[rSCAN] InPS3 in Immm: average volume per atom = 24.7 Å³ per atom
[DFT (PBEsol)] orthorhombic BaO3Sr3 in Imm2, #44: average volume per atom = 27.0 Å³ per atom
[HSE03] monoclinic CuNi2Se6 in C2/m, #12: electronic density of states near the Fermi level (within about 0.2 eV) = 0.375 states/eV per atom
[PET-OMat-S (machine-learned potential)] rhombohedral Al3C5W2 in R-3m, #166: lowest optical-branch frequency at the BZ center (negative for an imaginary mode) = 67.45 cm-1
[DFT (PBEsol)] tetragonal diiron boride (Fe2B) in I4/mcm, #140, under an applied pressure of 1.5 GPa: average volume per atom = 8.6 Å³ per atom; vs measured: Fe2B (I4/mcm) at ambient pressure: volume 9.24 Å³/atom (diffraction)
[DFT (PBEsol)] orthorhombic O2Sb2Se in Immm, #71: heat of formation = -0.79 eV/atom
[DFT (PBEsol)] monoclinic Ag7Bi3 in C2/m, #12: average volume per atom = 20.4 Å³ per atom
[hybrid DFT (HSE06)] HfAuCuIn in F-43m, on the lattice of HfPdCuIn: calculated Eg = 0.00 eV
[EAM (force field)] CsCl-type NiTi, under an applied pressure of 16 GPa: average volume per atom = 12.8 Å³ per atom; vs measured: NiTi (P21/m) at ambient pressure: volume 13.70 Å³/atom (diffraction)
[vdW-DF2] hexagonal GeRhSc in P-62m, #189, uniaxial ε_[11-20] = +1.6%, ε⊥ = 0: electronic density of states near the Fermi level (within about 0.2 eV) = 0.435 states/eV per atom
[DFT (r2SCAN)] tetragonal CoPbRh2 in I4/mmm, #139 (remark: doubtful: it relaxed to a cell whose proportions differ from the given one's by over 8%): average volume per atom = 15.4 Å³ per atom
[DFT-LDA] cubic AgAlNiTa in F-43m, #216: electronic density of states near the Fermi level (within about 0.2 eV) = 0.525 states/eV per atom, Fermi-surface average of vF = 4.491 10⁵ m/s
[r2SCAN+D3(BJ)] monoclinic SbScSe3 in P21/m, #11, under biaxial strain of +0.8% in the (001) plane: calculated Eg = 0.81 eV
[hybrid DFT (HSE06)] orthorhombic Ag2Al6MoNi in Amm2, #38, -3% uniaxial deformation along [100]: average volume per atom = 14.9 Å³ per atom
[DFT (r2SCAN)] monoclinic CuO3Rh in C2/m, #12, constrained to the CoCuO3 lattice (remark: doubtful: the average over energy may be far from the value at the Fermi level itself, and can even change the other way): electronic density of states near the Fermi level (within about 0.2 eV) = 0.582 states/eV per atom
[DFT-LDA] C4F6 in R-3m, +3% biaxial strain in the (0001) plane, other dimensions held: calculated direct gap Eg,dir = 6.073 eV